Simulation summary

## half-Heusler TiNiSi, uniaxial [111] strain of +1.6%
PET-MAD-S 1.6 (machine-learned potential) results
volume: 14.2 A^3/atom
experiment: unstrained TiNiSi (Pnma): volume = 13.19 Å³/atom (diffraction)

## B1 ScN
PET-OMat-S (machine-learned potential) results
incompressibility: 196 GPa
experiment: bulk modulus = 221 GPa (powder, synchrotron XRD in a diamond anvil cell to 53.9 GPa)

## orthorhombic InS (Pnnm)
PBEsol results
remark: without LO-TO splitting
maximum zone-center phonon frequency (no LO-TO splitting): 318 1/cm
experiment: highest zone-centre phonon = 317.6 cm⁻¹ (single crystal, 300 K, Raman scattering)

## trigonal GaBP2 (P3m1), biaxially strained by +2% in the (0001) plane
SevenNet-0 (machine-learned potential) results
remark: without LO-TO splitting
maximum zone-center phonon frequency (no LO-TO splitting): 602 1/cm

## rhombohedral Co3PdSi4 (R3), biaxially strained by -2% in the (10-10) plane
PBEsol results
lattice constant c: 7.717 Å
density ρ: 7.377 g/cc
average nearest-neighbour interatomic distance: 2.313 Å
minimum first-shell distance around Si: 2.293 Å
longest Si–neighbour distance in the first coordination sphere: 2.915 Å
strain perpendicular to the (10-10) plane: 1.976 %

## orthorhombic RuCoNi3Al5 (Amm2)
PET-OMat-S (machine-learned potential) results
incompressibility: 167 GPa

## hexagonal ordered Na0.5Li0.5Se (P63/mmc)
PBEsol results
directionally averaged hole effective mass (harmonic mean): 0.658 m_e

## trigonal HfSSe (P3m1), biaxially strained by +1% in the (0001) plane
B3PW91 results
theoretical minimum direct energy gap: 2.832 eV